Computed values

At the PBE+D3(BJ) level, ordered W0.5Mo0.5Se1.5Te0.5 (Pmn2_1) shows a directionally averaged hole effective mass (harmonic mean) of 1.115 m0.
At the revPBE+D3(BJ) level, a (110)-oriented AlAs surface (12.0 Å film) shows a theoretical E_g (direct) of 1.590 eV. In experiments on bulk AlAs (F-43m), the smallest direct gap is 2.9 eV (300 K).
According to rev-vdW-DF2, a 2D form of GeSiO3 (R-3) (2 layers) has a directionally averaged hole effective mass (harmonic mean) of 1.024 m0.
At the DFT (PBEsol) level, a silicon-on-phosphorus substitution in cristobalite-like BPO4 (1 in 5) shows a theoretical max. energy gap near E_F of 6.941 eV and a theoretical energy gap between occupied and unoccupied states of 0.000 eV.
At the r2SCAN meta-GGA level, the (010) surface of Cd2SnO4 (Pbam) (14.9 Å film) shows a theoretical E_g (direct) of 0.971 eV.
At the AM05 level, a neutral Al vacancy (site 1 of 4) in ZnAl6SiN8 (Pm) (32-atom cell, from the pure elements) (remark: doubtful: it includes the strain energy of another functional's geometry) shows a formation energy of 9.22 eV.
At the PBE0 level, a neutral zinc vacancy in wurtzite ZnS (36-atom cell) (remark: doubtful: the cell, or its vacuum, may be too small for this result) shows a theoretical max. energy gap near E_F of 2.794 eV and a theoretical energy gap between occupied and unoccupied states of 0.958 eV. In the lab, undoped ZnS (2H, P63mc) shows a band gap of 3.91 eV (2 K, gap at Gamma).
At the HSE06@PBE level, ordered Cd0.5Zn0.5S0.25Se0.75 (Pm) shows a theoretical max. energy gap near E_F of 1.802 eV and a theoretical energy gap between occupied and unoccupied states of 1.802 eV.
At the DFT (PBEsol) level, a (110)-oriented zinc-blende CuCl surface (9.4 Å film) shows a valence band maximum below the vacuum level of 5.28 eV.
According to DFT-LDA, the (11-20) surface of AgCu (P3m1) (6.9 Å film) (remark: doubtful: it includes the strain energy of another functional's geometry) has an E_surf of 1.41 J/m^2.
At the DFT (PBE) level, a (010)-oriented ordered PdGe0.5Si0.5 surface (P2_1/m) (5.2 Å film) (remark: doubtful) shows a density of electronic states g(E) within roughly 0.2 eV on either side of the Fermi level of 0.409 states/eV per atom.
At the r2SCAN+rVV10 level, a 2D form of AgP2BiSe6 (R-3) (1 layer) shows a theoretical band gap of 1.84 eV. In experiments on bulk AgP2BiSe6 (R-3), the band gap is 1.44 eV (single crystal, optical transmission).
According to PBE0@PBE, orthorhombic LiGaS2 has a theoretical band gap of 4.83 eV. In the lab, it shows a band gap of 4.15 eV (orthorhombic Pna21, single crystal, optical absorption).
At the PBE+D3(BJ) level, a 2D form of ordered FeSe0.25Te0.75 (Amm2) (1 layer) shows a formation energy of 0.01 eV per atom.
At the Stillinger-Weber (force field) level, a (11-20)-oriented Cd3SeTe2 surface (P3m1) (9.2 Å film) shows an E_surf of 0.62 J/m^2.
At the DFT (PBEsol) level, neutral gallium on the aluminum site (site 3 of 4) in ordered Ga0.2Al0.8As0.8Sb0.2 (R3m) (40-atom cell) shows a theoretical max. energy gap near E_F of 0.422 eV and a theoretical energy gap between occupied and unoccupied states of 0.422 eV.
According to MACE-MPA-0 (machine-learned potential), an arsenic-on-germanium substitution in ordered Si1.5Ge0.5C (I-4m2) (1 in 5) (remark: doubtful: it relaxed to a cell whose proportions differ from the given one's by over 8%) has a substitution energy E_sub of -0.21 eV.
According to DFT (PBEsol), C54 TiGe2 (Fddd) has a formation energy of -0.52 eV per atom.
According to r2SCAN meta-GGA, a (11-20)-oriented L11 PtPd surface (R-3m) (9.8 Å film) (remark: doubtful: it includes the strain energy of another functional's geometry) has an E_surf of 1.97 J/m^2.
At the DFT (PBEsol) level, a silver-on-indium substitution in Ti2InC (P6_3/mmc) (25% Ag) shows a density of electronic states g(E) within roughly 0.4 eV on either side of the Fermi level of 0.488 states/eV per atom.
At the PBEsol+D3 level, a (0001)-oriented rhombohedral In2O3 surface (7.2 Å film) shows an E_surf of 1.37 J/m^2.
According to HSE06@PBE, a neutral S-on-Se antisite in Ga2SeS (P-6m2) (32-atom cell) has a theoretical max. energy gap near E_F of 1.845 eV and a theoretical energy gap between occupied and unoccupied states of 1.845 eV.
According to DFT (PBEsol), a boron-on-carbon substitution in TiHfCN (R-3m) (25% B) has a density of electronic states g(E) within roughly 0.4 eV on either side of the Fermi level of 0.362 states/eV per atom.
According to PBE0@PBE, the (111) surface of Ca2OsH6 (Fm-3m) (12.4 Å film) has an EA of 0.58 eV.